| formula | symmetry | case | functional | remark | result | expt. |
|---|---|---|---|---|---|---|
| PbSiC2 | R3m, #160 | with the lattice vectors of SnSiC2 | SevenNet-l3i5 (machine-learned potential) | - | incompressibility 198 GPa | - |
| ordered W0.5Mo0.5Se2 | P-3m1, #164 | - | PBE | - | hole effective mass (harmonic mean over directions) 0.970 mₑ | - |
| Fe3Ni2 | C2/m, #12 | -1.5% strain applied along the [001] axis | MEAM (force field) | - | average volume per atom 12 Å³ per atom | - |
| Al2AsSb | R3m | - | r2SCAN | doubtful: it includes the strain energy of another functional's geometry | ΔEf -0.4 eV per atom | - |
| FeTaP2Cl2 | P-6m2, #187 | - | PBE | doubtful: it includes the strain energy of another functional's geometry | ΔEf -0.3 eV per atom | - |
| NaInCl4 | R-3m | at 3 GPa | HSE06@PBE | - | calculated band gap 3.2 eV | - |
| EuNi8Ge3 | C2/c, #15 | - | PBE+U | - | ΔEf -0.3 eV per atom | - |
| MnP-type iron monophosphide | Pnma, #62 | - | LAK | - | calculated band gap 0.0 eV | - |
| RhCo2Ni | P4/mmm, #123 | - | PET-OMat-S (machine-learned potential) | - | elastic tensor component C44 139.1 GPa; Poisson's ratio (Voigt–Reuss–Hill average) 0.184; speed of sound (longitudinal, polycrystalline) 5.076 km s⁻¹; polycrystalline transverse sound velocity 3.157 km s⁻¹; Debye temperature from elastic constants 455.7 K | - |
| Al4PSb3 | P-4m2 | - | optB88-vdW | - | calculated lowest direct band-gap energy E_dir 0.924 eV | - |
| HfZrMoN3 | P3m1, #156 | - | PBE | - | calculated density 9.847 g/cm³; mean nearest-neighbor separation 2.200 Å; a-axis length 3.236 Å; cell length c 15.16 Å; avg. NN distance at the Mo site (6 neighbors) 2.215 Å | - |
| manganese distannide | I4/mcm, #140 | -1% strain applied along the [100] axis | PET-OMat-S (machine-learned potential) | - | average volume per atom 19 Å³ per atom | unstrained MnSn2 (I4/mcm): volume = 19.94 Å³/atom (157 K, diffraction) |
| double perovskite La2CoRuO6 | - | - | r2SCAN | - | highest spin moment of any atom 2.580 Bohr magnetons | - |
| RuNb3O8 | Immm, #71 | - | MACE-MPA-0 (machine-learned potential) | without LO-TO splitting | highest-frequency Γ mode without LO–TO splitting 629 cm^-1 | - |
| Pt2Pd3Ge2Sn3 | P3m1, #156 | - | PBEsol | - | average volume per atom 20 Å³ per atom | - |
| Zn6SSe2Te3 | P3m1 | - | PET-OMat-S (machine-learned potential) | - | average volume per atom 26 Å³ per atom | - |
| ScPb2NbO6 | Amm2 | -4.5% biaxial strain in the (100) plane | PBE | doubtful | average electron effective mass 1.27 mₑ | - |
| Ni2PI | Pmn2_1, #31 | - | PBE | - | calculated density 6.126 g/cm³; mean nearest-neighbor separation 2.309 Å; a-axis length 3.485 Å; unit-cell parameter b 6.846 Å; cell length c 6.255 Å; avg. NN distance at the Ni site (4 neighbors) 2.328 Å | - |
| LaPd2As2 | I4/mmm | +1% biaxial strain in the (001) plane | LDA | - | calculated band gap 0.0 eV | unstrained LaPd2As2 (ThCr2Si2 type, collapsed tetragonal, I4/mmm): band gap = 0 eV (a metal, no gap) |
| SnTiC2 | R-3m, #166 | - | SevenNet-l3i5 (machine-learned potential) | - | wavenumber of the lowest-lying optical phonon at the Brillouin zone centre (negative if imaginary) 89.00 cm^-1 | - |
| zinc-blende cadmium telluride | - | +2.4% strain applied along the [110] axis | GLLB-SC | - | calculated band gap 1.2 eV | unstrained CdTe (zinc blende, F-43m): band gap = 1.5 eV |
| CoNiO2 | R-3m, #166 | - | PBEsol | - | average volume per atom 9 Å³ per atom | - |
| AlLuO3 | C2/m, #12 | - | MACE-MPA-0+D3(BJ) (machine-learned potential) | - | ΔEf -3.4 eV per atom | - |
| BaPbHf2O6 | P4/mmm, #123 | under +2.25% shear between [110] and [001] | PBEsol | - | calculated band gap 3.4 eV | - |